First-principles data

- EuHf₃Mn₄Ge₄ [Pm]: PBE+U cell length a 6.795 angstrom, lattice parameter b 3.899 angstrom, lattice constant c 7.881 angstrom, conventional unit-cell parameter β 91.30 degrees
- NdS₃ [Cmcm]: rev-vdW-DF2 cell length a 3.751 angstrom, lattice parameter b 23.23 angstrom, lattice constant c 3.751 angstrom, mass per unit volume 4.886 g/cm^3, mean NN distance 2.715 angstrom, distance from neodymium to the closest atom in its first coordination shell 2.778 angstrom
- SnPt2SSe5 [P3m1], -2.4% biaxial strain in the (0001) plane: HSE06+D3 cell length a 3.619 angstrom, lattice constant c 17.55 angstrom, mass per unit volume 7.810 g/cm^3, mean NN distance 2.517 angstrom, distance from selenium to the closest atom in its first coordination shell 2.466 angstrom, d_max from Se to its first coordination shell 2.651 angstrom
- Sc₂YAlN₄ [P4mm]: HSE06 cell length a 3.219 angstrom, lattice constant c 9.010 angstrom, mass per unit volume 4.658 g/cm^3, mean NN distance 2.122 angstrom
- Nb15V [Cmmm]: r2SCAN cell length a 6.581 angstrom, lattice parameter b 9.263 angstrom, lattice constant c 9.291 angstrom, mass per unit volume 8.470 g/cm^3, mean NN distance 2.816 angstrom, distance from vanadium to the closest atom in its first coordination shell 2.791 angstrom
- MgCdZn2S4 [I-42m], +1.5% biaxial strain in the (001) plane: HSE06 cell length a 5.659 angstrom, lattice constant c 11.07 angstrom, mass per unit volume 3.708 g/cm^3, mean NN distance 2.406 angstrom, distance from sulfur to the closest atom in its first coordination shell 2.378 angstrom, d_max from S to its first coordination shell 2.539 angstrom
- Fe₃CoPtNi₇ [Pmmm], +1% biaxial strain in the (001) plane: PBEsol cell length a 3.564 angstrom, lattice parameter b 3.608 angstrom, lattice constant c 10.41 angstrom, mass per unit volume 10.32 g/cm^3, mean NN distance 2.469 angstrom, distance from iron to the closest atom in its first coordination shell 2.453 angstrom
- GeSn6C [R3m]: r2SCAN cell length a 4.362 angstrom, lattice constant c 43.19 angstrom, mass per unit volume 5.577 g/cm^3, mean NN distance 2.582 angstrom, distance from carbon to the closest atom in its first coordination shell 2.168 angstrom, d_max from C to its first coordination shell 2.168 angstrom
- In₆P₄AsSb [P3m1]: r2SCAN cell length a 4.263 angstrom, lattice constant c 21.11 angstrom, mass per unit volume 5.046 g/cm^3, mean NN distance 2.596 angstrom, distance from indium to the closest atom in its first coordination shell 2.566 angstrom, d_max from In to its first coordination shell 2.834 angstrom
- tin(IV) fluoride (SnF₄) [C2/c], at 1 GPa: HSE06+D3 cell length a 9.829 angstrom, lattice parameter b 4.896 angstrom, lattice constant c 4.872 angstrom, mass per unit volume 5.614 g/cm^3, mean NN distance 2.070 angstrom, distance from tin to the closest atom in its first coordination shell 2.069 angstrom [experiment: SnF4 (tetragonal, I4/mmm) at ambient pressure: density = 4.78 g/cm³ (298 K)]
- MgVO₃ [Cmcm], +2.4% biaxial strain in the (100) plane: HSE06 cell length a 5.203 angstrom, lattice parameter b 10.33 angstrom, lattice constant c 5.346 angstrom, mass per unit volume 2.849 g/cm^3, mean NN distance 1.841 angstrom, distance from oxygen to the closest atom in its first coordination shell 1.648 angstrom
- K₄Cd₄As₂BiSb [I4mm], -1.2% biaxial strain in the (110) plane: HSE06 cell length a 6.655 angstrom, lattice constant c 16.25 angstrom, mass per unit volume 5.016 g/cm^3, mean NN distance 3.079 angstrom, distance from potassium to the closest atom in its first coordination shell 3.495 angstrom, d_max from K to its first coordination shell 3.805 angstrom
- WPd7 [I4/mmm]: r2SCAN cell length a 3.931 angstrom, lattice constant c 15.49 angstrom, mass per unit volume 12.88 g/cm^3, mean NN distance 2.722 angstrom
- coronene (C₂₄H₁₂): r2SCAN+D3(BJ) cell length a 9.899 angstrom, lattice constant c 15.81 angstrom, mass per unit volume 1.467 g/cm^3, mean NN distance 1.195 angstrom, conventional unit-cell parameter β 110.4 degrees, distance from carbon to the closest atom in its first coordination shell 1.082 angstrom [experiment: a = 10.085, b = 4.691 Å (single crystal, 295 K, single-crystal X-ray diffraction, on the paper's own axes)]
- Sn3Ge2Si7 [Cm], -1.2% uniaxial strain along [001]: r2SCAN cell length a 13.43 angstrom, lattice parameter b 4.061 angstrom, lattice constant c 11.42 angstrom, mass per unit volume 4.095 g/cm^3, mean NN distance 2.428 angstrom, distance from tin to the closest atom in its first coordination shell 2.534 angstrom
- Nb₄Mo₈IrRh₃ [Cm], +3% biaxial strain in the (001) plane: r2SCAN cell length a 10.35 angstrom, lattice parameter b 10.32 angstrom, lattice constant c 7.106 angstrom, mass per unit volume 10.33 g/cm^3, mean NN distance 2.589 angstrom, distance from molybdenum to the closest atom in its first coordination shell 2.471 angstrom
- Zr4InBi [Cmmm], +2% biaxial strain in the (100) plane: r2SCAN cell length a 5.226 angstrom, lattice parameter b 10.05 angstrom, lattice constant c 5.398 angstrom, mass per unit volume 8.068 g/cm^3, mean NN distance 3.089 angstrom, distance from zirconium to the closest atom in its first coordination shell 3.084 angstrom
- Mg₄CuGa [I422], at 8 GPa: r2SCAN cell length a 6.339 angstrom, lattice constant c 5.022 angstrom, mass per unit volume 3.793 g/cm^3, mean NN distance 2.630 angstrom, distance from gallium to the closest atom in its first coordination shell 2.511 angstrom, d_max from Ga to its first coordination shell 2.689 angstrom
- GaAl₂PAs₂ [Imm2], -2% biaxial strain in the (100) plane: PBEsol cell length a 4.014 angstrom, lattice parameter b 11.65 angstrom, lattice constant c 5.488 angstrom, mass per unit volume 3.942 g/cm^3, mean NN distance 2.372 angstrom, distance from arsenic to the closest atom in its first coordination shell 2.420 angstrom
- KBiSTe [R3m], R3m order with 33% unlike pairs: HSE06 cell length a 4.323 angstrom, lattice constant c 23.64 angstrom, mass per unit volume 5.308 g/cm^3, mean NN distance 3.023 angstrom
- MnFe3Pd3Ni [Pmm2]: r2SCAN cell length a 2.723 angstrom, lattice parameter b 3.638 angstrom, lattice constant c 10.83 angstrom, mass per unit volume 9.289 g/cm^3, mean NN distance 2.616 angstrom, distance from iron to the closest atom in its first coordination shell 2.572 angstrom
- K₅AgO₂Po [P4/mmm]: HSE06 cell length a 5.422 angstrom, lattice constant c 9.455 angstrom, mass per unit volume 3.252 g/cm^3, mean NN distance 2.589 angstrom
- TiZn₂Al₅ [C2/m], +1% biaxial strain in the (010) plane: r2SCAN cell length a 17.10 angstrom, lattice parameter b 3.845 angstrom, lattice constant c 3.934 angstrom, mass per unit volume 4.051 g/cm^3, mean NN distance 2.650 angstrom, distance from aluminum to the closest atom in its first coordination shell 2.574 angstrom
- Ni₅In₂ [Cccm], -3% biaxial strain in the (001) plane: r2SCAN cell length a 6.089 angstrom, lattice parameter b 10.85 angstrom, lattice constant c 5.487 angstrom, mass per unit volume 9.588 g/cm^3, mean NN distance 2.438 angstrom, distance from indium to the closest atom in its first coordination shell 2.560 angstrom
- TaWMo₂Se₈ [P6̄m2]: r2SCAN+rVV10 cell length a 3.347 angstrom, lattice constant c 26.12 angstrom, mass per unit volume 7.787 g/cm^3, mean NN distance 2.548 angstrom, distance from molybdenum to the closest atom in its first coordination shell 2.538 angstrom, d_max from Mo to its first coordination shell 2.539 angstrom
- SmAuGe [Cmc2₁]: PBEsol cell length a 4.436 angstrom, lattice parameter b 7.688 angstrom, lattice constant c 7.698 angstrom, mass per unit volume 10.63 g/cm^3, mean NN distance 2.752 angstrom, distance from gold to the closest atom in its first coordination shell 2.580 angstrom
- GeSeTe, nanosheet: r2SCAN cell length a 3.708 angstrom, mean NN distance 2.656 angstrom, vertical distance between the top and bottom atoms 3.256 angstrom, distance from tellurium to the closest atom in its first coordination shell 2.808 angstrom, d_max from Te to its first coordination shell 2.808 angstrom
- Fe₃Al₂Si [P3̄m1], +1% biaxial strain in the (0001) plane: PBEsol cell length a 3.993 angstrom, lattice constant c 4.832 angstrom, mass per unit volume 6.213 g/cm^3, mean NN distance 2.404 angstrom, distance from silicon to the closest atom in its first coordination shell 2.416 angstrom, d_max from Si to its first coordination shell 2.423 angstrom
- C₇H₇N₅O₂S [P1̄], at 3 GPa: r2SCAN+D3(BJ) cell length a 6.478 angstrom, lattice parameter b 6.907 angstrom, lattice constant c 9.670 angstrom, mass per unit volume 1.889 g/cm^3, mean NN distance 1.166 angstrom, distance from hydrogen to the closest atom in its first coordination shell 1.009 angstrom [experiment: C7H7N5O2S (P-1): a = 7.04, b = 7.171, c = 10.367 Å (single crystal, 296 K, single-crystal X-ray diffraction, on the paper's own axes)]
- K2NiF4-type distrontium ruthenate, at 5 GPa: r2SCAN cell length a 3.819 angstrom, lattice constant c 12.68 angstrom, mass per unit volume 6.114 g/cm^3, mean NN distance 2.095 angstrom, distance from oxygen to the closest atom in its first coordination shell 1.909 angstrom, d_max from O to its first coordination shell 2.067 angstrom [experiment: Sr2RuO4 (I4/mmm) at ambient pressure: a = 3.869, c = 12.746 Å (295 K, diffraction); Sr2RuO4 (K2NiF4 type, I4/mmm) at ambient pressure: density = 5.911 g/cm³]
- ordered In₀.₅Ga₀.₅As [Cmmm]: r2SCAN cell length a 6.152 angstrom, lattice parameter b 14.84 angstrom, lattice constant c 3.697 angstrom, mass per unit volume 6.582 g/cm^3, mean NN distance 2.814 angstrom, minimum pair distance r_min around Ga sites 2.856 angstrom
- mu-Nb6Co7 [R-3m], +2% uniaxial strain along [0001]: PBEsol cell length a 4.781 angstrom, lattice constant c 26.19 angstrom, mass per unit volume 9.319 g/cm^3, mean NN distance 2.509 angstrom, distance from niobium to the closest atom in its first coordination shell 2.612 angstrom, d_max from Nb to its first coordination shell 3.089 angstrom